At the HSE06 level, Na2AgPoF (P4/mmm) shows a calculated band gap of 0.00 eV.
At the WC level, ordered Ta0.5Nb0.5W (No. 12) (using the TaW2Mo cell parameters) shows a calculated band gap of 0.00 eV.
At the HISS level, ordered GeZr0.5Ti0.5O4 (No. 44) shows a calculated band gap of 4.32 eV.
According to GW (G0W0@r2SCAN), AlTaO4 (aluminum orthotantalate) (No. 88) has a calculated band gap of 5.40 eV.
At the DD-r2SCANH level, CsRb2Br3 (No. 164) (using the CsRb2Cl3 cell parameters) shows a calculated band gap of 7.50 eV.
At the GGA-PBEsol level, full-Heusler NbFe2Al (Fm-3m) (+2% biaxial strain in the (110) plane) shows a calculated band gap of 0.00 eV.
At the HSE06 level, VPd3 (Pm-3m) shows a calculated band gap of 0.00 eV.
At the LDA level, In2BiSbS6 (No. 31) (ε_biax = +1.5% in the (100) plane) shows a calculated band gap of 1.44 eV.
At the GW (G0W0@HSE06) level, ordered ZnS0.25Se0.75 (No. 156) (ε_biax = -1.5% in the (0001) plane) shows a calculated band gap of 3.04 eV.
At the GGA-PBEsol level, ordered BeZn0.5Cd0.5S2 (No. 6) shows a calculated band gap of 2.36 eV.
According to HSE06+D3, YOI (yttrium oxide iodide) (No. 166) has a calculated band gap of 3.18 eV.
In experiments on unstrained Ti3Ir (A15, Pm-3n), the band gap is 0 eV (a metal, no gap). According to GGA-PBEsol, A15 Ti3Ir (under biaxial strain of +3.6% in the (001) plane, other dimensions fixed) has a calculated band gap of 0.00 eV.
In experiments on CsAu (CsCl type, Pm-3m), the optical gap is 2.6 eV (298 K). At the HSE06 level, CsAu (caesium auride) (No. 63) shows a calculated band gap of 0.35 eV.
In experiments on Zn3V2O8 (Cmce) at ambient pressure, the band gap is 2.96 eV (powder, UV-vis absorption edge with integrating sphere). According to HSE06, Zn3V2O8 (trizinc divanadate) (No. 2) (pressure: 15 GPa) has a calculated band gap of 3.92 eV.
According to optB88-vdW, ordered Cd0.75Hg0.25S0.5Se0.5 (No. 160) (ε_biax = +1% in the (10-10) plane) (remark: doubtful: the gap is so narrow that the bands may be crossed or inverted) has a calculated band gap of 0.03 eV.
According to HSE06, LiVS3 (No. 8) has a calculated band gap of 1.82 eV.